compound  space group  method  formation energy [eV/atom]  expt.
Eu2O2Br  #164  r²SCAN  -3.05  -
cadmium diarsenide  #33  r2SCAN+rVV10  -0.11  CdAs2 (I4122): formation enthalpy = -17.6 kJ/mol, or -0.0608 eV/atom (298.15 K)
TaO2Cl  P4/mmm  r2SCAN+rVV10  -2.66  -
NaCrCl3  #62  r2SCAN+rVV10  -1.71  -
Cd3AsBr3  P-4m2  r²SCAN  -0.65  -
ThRhSn  #216  r²SCAN  -0.85  -
CsBF4  I41/amd  PBE  -3.03  CsBF4 (Pnma): formation enthalpy = -1888 kJ/mol (298.15 K, National Bureau of Standards critical evaluation of thermochemical measurements)
inverse spinel dizinc stannate  #74  r²SCAN  -1.72  -
Sr2ScO3F  P4/nmm  r2SCAN+rVV10  -3.62  -
Na9PdO5  #160  r²SCAN  -1.18  -
InHf2NbO8  #3  r2SCANh  -3.15  -
sodium trifluorocuprate  #72  r²SCAN  -2.29  -